DFT results

TiSSe (space group P3m1, no. 156) was studied in AM05, where its density of states within about 0.4 eV of the Fermi level equals 0.512 states/eV per atom. Ta3Te4 (space group P63/m) was studied in r2SCAN+SOC, where its density of states within about 0.4 eV of the Fermi level equals 0.372 states/eV per atom. Within PBEsol, Ga2Al2N2AsSb (space group Pmm2, no. 25) is found to have a density of states within about 0.4 eV of the Fermi level of 0.177 states/eV per atom and a highest zone-centre vibration of the computed cell of 758.8 cm⁻¹. Within HISS, Mo8CuAg (space group P-1) is found to have a density of states within about 0.4 eV of the Fermi level of 0.632 states/eV per atom and an energy of mixing from Mo4Ag and Mo4Cu in the I4/m structure of 10.39 meV/atom. Within vdW-DF2, V2ZrHfGe2 (space group P4mm, no. 99) is found to have a density of states within about 0.4 eV of the Fermi level of 0.547 states/eV per atom and an energy of mixing from HfVGe and ZrVGe in the P4/nmm structure of 0.620 meV/atom. Within WC, GaAgTi (space group Amm2, no. 38) (on the lattice of ScAgGa) is found to have a density of states within about 0.4 eV of the Fermi level of 0.917 states/eV per atom. InZnAgZr (space group Cmm2, no. 35) was studied in PBEsol, where its density of states within about 0.4 eV of the Fermi level equals 0.462 states/eV per atom and its highest zone-centre vibration of the computed cell equals 203.9 cm⁻¹. Within OFR2, Pd2CaGeAs (space group Fmm2, no. 42) is found to have a density of states within about 0.4 eV of the Fermi level of 0.467 states/eV per atom. TiPbSe3 (space group P-1, no. 2) was studied in r2SCAN, where its density of states within about 0.4 eV of the Fermi level equals 0.273 states/eV per atom and its highest zone-centre vibration of the computed cell equals 331.4 cm⁻¹. ZrHf2S2Se2Te2 (space group C2/m, no. 12) was studied in rev-vdW-DF2, where its density of states within about 0.4 eV of the Fermi level equals 0.200 states/eV per atom and its energy of mixing from Hf3S2Se2Te2 and Zr3S2Se2Te2 in the C2/m structure equals -11.15 meV/atom. Within PBEsol, PbAg2STe2 (space group Cmc2_1, no. 36) is found to have a density of states within about 0.4 eV of the Fermi level of 0.615 states/eV per atom. Within PBEsol, RbCsO2Cl (space group Cm, no. 8) (remark: doubtful: the average over energy may be far from the value at the Fermi level itself, and can even change the other way) is found to have a density of states within about 0.4 eV of the Fermi level of 1.062 states/eV per atom. Within PBEsol, Pd2CaAs4 (space group I4/mmm, no. 139) is found to have a density of states within about 0.4 eV of the Fermi level of 0.354 states/eV per atom and a highest zone-centre vibration of the computed cell of 288.7 cm⁻¹. HfNbRuZn (space group I4/mmm) was studied in optB88-vdW (remark: doubtful: it relaxed to a cell whose proportions differ from the given one's by over 8%), where its density of states within about 0.4 eV of the Fermi level equals 0.886 states/eV per atom. TaAs2 (space group P-1) was studied in GAM, where its density of states within about 0.4 eV of the Fermi level equals 0.172 states/eV per atom. Mo3Nb5C4 (space group Cm, no. 8) was studied in SG4, where its density of states within about 0.4 eV of the Fermi level equals 0.424 states/eV per atom and its energy of mixing from Mo2C and Nb2C in the P-3m1 structure equals -29.62 meV/atom. Within SG4, Al5Rh (space group I4/mcm, no. 140) is found to have a density of states within about 0.4 eV of the Fermi level of 0.337 states/eV per atom. Within r2SCAN, tetragonal GeP is found to have a density of states within about 0.4 eV of the Fermi level of 0.195 states/eV per atom. Within WC, Ga2Ta2ScHf (space group Imma, no. 74) is found to have a density of states within about 0.4 eV of the Fermi level of 0.786 states/eV per atom. Ni2Pd5Ag3 (space group Pm, no. 6) was studied in PBEsol, where its density of states within about 0.4 eV of the Fermi level equals 1.119 states/eV per atom, its spin polarisation near the Fermi level equals -33.71 %, its highest zone-centre vibration of the computed cell equals 249.8 cm⁻¹, its largest spin moment on one atom equals 0.724 μB and its energy of mixing from Pd4Ni and Ag4Ni in the R-3m structure equals -0.687 meV/atom. Within MS2, Mn6CrVNb4 (space group I4/mmm, no. 139) is found to have a density of states within about 0.4 eV of the Fermi level of 0.635 states/eV per atom. Sc9Ni2Pd (space group Immm) was studied in LDA, where its density of states within about 0.4 eV of the Fermi level equals 1.138 states/eV per atom. Within GAM, PtRhCo8 (space group P4/m, no. 83) is found to have a density of states within about 0.4 eV of the Fermi level of 1.164 states/eV per atom, a spin polarisation near the Fermi level of -74.96 %, a largest spin moment on one atom of 1.928 μB and an energy of mixing from Co4Pt and Co4Rh in the I4/m structure of 0.987 meV/atom. Within PBEsol, ScGe (space group P2_1/m, no. 11) is found to have a density of states within about 0.4 eV of the Fermi level of 0.510 states/eV per atom and a highest zone-centre vibration of the computed cell of 269.8 cm⁻¹. hcp Ag (space group P63/mmc) was studied in LDA, where its density of states within about 0.4 eV of the Fermi level equals 0.266 states/eV per atom, its highest zone-centre vibration of the computed cell equals 200.4 cm⁻¹, its Drude plasma energy (mean over directions) equals 9.285 eV, its Drude plasma energy (in the basal plane) equals 9.259 eV, its Drude plasma energy (along c) equals 9.337 eV and its resistivity times mean free path, ρλ (mean over directions) equals 8.022 10⁻¹⁶ Ω m². In experiments on Ag (Fm-3m), the plasma energy is 8.88 eV (Drude fit to reflectance), the plasma energy is 9.01 eV (Drude fit by eye to infrared optical constants) and the plasma energy is 9.1 eV (Drude model parameter). Within r2SCAN+D3(BJ), Pt2TaS3Te3 (space group Cm, no. 8) is found to have a density of states within about 0.4 eV of the Fermi level of 0.423 states/eV per atom and a highest zone-centre vibration of the computed cell of 383.9 cm⁻¹. MoWS6 (space group C2/m) was studied in r2SCAN, where its density of states within about 0.4 eV of the Fermi level equals 0.564 states/eV per atom and its highest zone-centre vibration of the computed cell equals 475.0 cm⁻¹. Pt10TaHf (space group C2/m, no. 12) (-3% biaxial strain in the (001) plane) was studied in PBEsol, where its density of states within about 0.4 eV of the Fermi level equals 0.715 states/eV per atom and its mean in-plane stress, positive in tension equals -11.26 GPa. Within SCAN+rVV10, BiAlSe2 (space group C2/c, no. 15) is found to have a density of states within about 0.4 eV of the Fermi level of 0.122 states/eV per atom. Within MS-B86bl, ZnTi3C2 MAX phase is found to have a density of states within about 0.4 eV of the Fermi level of 0.463 states/eV per atom. Ag2Au5Cd (space group Immm, no. 71) was studied in LDA, where its density of states within about 0.4 eV of the Fermi level equals 0.295 states/eV per atom. Within r2SCAN, Ta2MoCu6Al3 (space group Cmmm) is found to have a density of states within about 0.4 eV of the Fermi level of 0.390 states/eV per atom, a highest zone-centre vibration of the computed cell of 362.6 cm⁻¹ and an energy of mixing from TaCu2Al and MoCu2Al in the P4/mmm structure of -21.20 meV/atom.